Simulation summary

HSE06 hybrid DFT predicts that cubic SnAu7 (space group Fm-3m, #225) has a cell volume per atom of 18 A^3/atom.

BLYP predicts that hexagonal YNaO2 (space group P63/mmc, #194) (+2% [11-20] uniaxial strain) has a cell volume per atom of 15 A^3/atom. In experiments on unstrained YNaO2 (C2/c), the volume is 13.62 Å³/atom (diffraction).

DFT (PBEsol) gives zinc-blende CdS (space group F-43m, #216) (+1.5% [111] uniaxial strain) a cell volume per atom of 25 A^3/atom. Experimentally, unstrained CdS (F-43m) has a volume of 24.81 Å³/atom (diffraction).

SevenNet-0 (machine-learned potential) predicts that tetragonal Ni4Nb4SiGe3 (space group I4mm, #107) (-0.75% [110] uniaxial strain) has a cell volume per atom of 14 A^3/atom.

r²SCAN+rVV10 predicts that BaCaZnSn (space group F-43m) has a cell volume per atom of 31 A^3/atom.

BEEF-vdW predicts that cubic GaAu2Sc (space group Fm-3m, #225) has a cell volume per atom of 19 A^3/atom.

SCAN+rVV10 gives cubic AuLi2I (space group Fm-3m, #225) a cell volume per atom of 21 A^3/atom.

r²SCANh predicts that tetragonal InK2F5 (space group P4/mmm, #123) has a cell volume per atom of 19 A^3/atom.